Within rigid-ion Morse (force field), ilmenite-type ZnTiO3 (space group R-3) (-2.4% biaxial strain in the (11-20) plane) is found to have a volume of 10.0 Å³/atom. Within MACE-MPA-0 (machine-learned potential), Li₂Ta₂P₃Cl₃ (space group Amm2, orthorhombic) (remark: doubtful: it relaxed to a cell whose proportions differ from the given one's by over 8%) is found to have a volume of 18.5 Å³/atom. ordered Ge₀.₁₂₅Si₀.₈₇₅ (space group P3m1, trigonal) was studied in WC, where its volume equals 20.6 Å³/atom. Within r2SCAN, Cd₃BiNAs₂ (space group P6̄m2, hexagonal) is found to have a volume of 26.5 Å³/atom. Within LDA, ordered Hf₀.₅Zr₀.₅O₂ (space group P4̄m2, tetragonal) is found to have a volume of 10.7 Å³/atom. Within PBEsol, ordered AlP₀.₅As₀.₅ (space group R3m, rhombohedral) (+1.2% biaxial strain in the (0001) plane) is found to have a volume of 22.0 Å³/atom. Within PBE, hexagonal zinc monoselenide (+1% biaxial strain in the (0001) plane) is found to have a volume of 23.8 Å³/atom. In experiments on unstrained ZnSe (P63mc), the volume is 22.39 Å³/atom (diffraction). Within PBEsol, zirconium(IV) silicate (space group I4̄m2, tetragonal) is found to have a volume of 11.4 Å³/atom. Measurements on ZrSiO4 (I41/amd) find a volume of 10.91 Å³/atom (diffraction). Within SevenNet-0 (machine-learned potential), Ni₃Au₂Ag₃Sn₄ (space group P2/m, monoclinic) is found to have a volume of 18.0 Å³/atom. Cu₂AlGaO₄ (space group P3̄m1, trigonal) was studied in MACE-MPA-0 (machine-learned potential), where its volume equals 10.9 Å³/atom. Within r2SCAN, TiVP₂ (space group Imm2, orthorhombic) (+0.8% biaxial strain in the (010) plane) is found to have a volume of 14.5 Å³/atom. TiGeSiO6 (space group P2) (-2% biaxial strain in the (001) plane) was studied in rigid-ion Morse (force field), where its volume equals 16.3 Å³/atom.